First-principles data

When IrSi (Pnma) is measured, a = 5.558, b = 3.211, c = 6.273 Å (diffraction, on the paper's own axes) and the density is 13.067 g/cm³ (MnP type, X-ray density). MnP-type iridium monosilicide [Pnma] was studied in r2SCAN, where its lattice constant a equals 5.551 Å, its lattice constant b equals 3.250 Å, its lattice constant c equals 6.285 Å, its density equals 12.90 g/cm³ and its mean distance to the nearest neighbour equals 2.409 Å.
Within PBE, AgLiTa2O6 (silver lithium tantalum oxide) [Cmmm] (at 3 GPa) is found to have a longest distance from Ag to its first shell of neighbours of 2.741 Å and a change in volume of -1.849 %.
TiSeTe [P3m1] was studied in PBE+D3(BJ), where its bulk modulus equals 39 GPa.
intermetallic Ti2TaNbW4 [P2/m] was studied in rev-vdW-DF2 (remark: doubtful: it includes the strain energy of another functional's geometry), where its energy of formation equals 0.0 eV/atom.
Within SevenNet-l3i5 (machine-learned potential), RuCo2PdSi8 (ruthenium cobalt palladium silicide) [P4/mmm] (remark: doubtful: it relaxed to a cell whose proportions differ from the given one's by over 8%; without LO-TO splitting) is found to have a top optical phonon of 425 cm-1.
Within PBE+D3(BJ), Hf3SnSe8 (hafnium tin selenide) [P-3m1] ((0001)-plane biaxial strain: +0.8%) is found to have a lattice constant a of 7.596 Å, a lattice constant c of 6.027 Å, a density of 7.090 g/cm³, a mean distance to the nearest neighbour of 2.685 Å, a shortest distance from Se to its first shell of neighbours of 2.678 Å and a longest distance from Se to its first shell of neighbours of 2.740 Å.
In3Ga3P2As4 [Cm] was studied in PET-OMat-S (machine-learned potential) (remark: without LO-TO splitting), where its top optical phonon equals 325 cm-1.
manganese diselenide [Fd-3m] was studied in PBE, where its density equals 5.451 g/cm³, its mean distance to the nearest neighbour equals 2.480 Å, its lattice constant a equals 10.12 Å and its mean distance from the Se site to its 3 nearest neighbours equals 2.480 Å.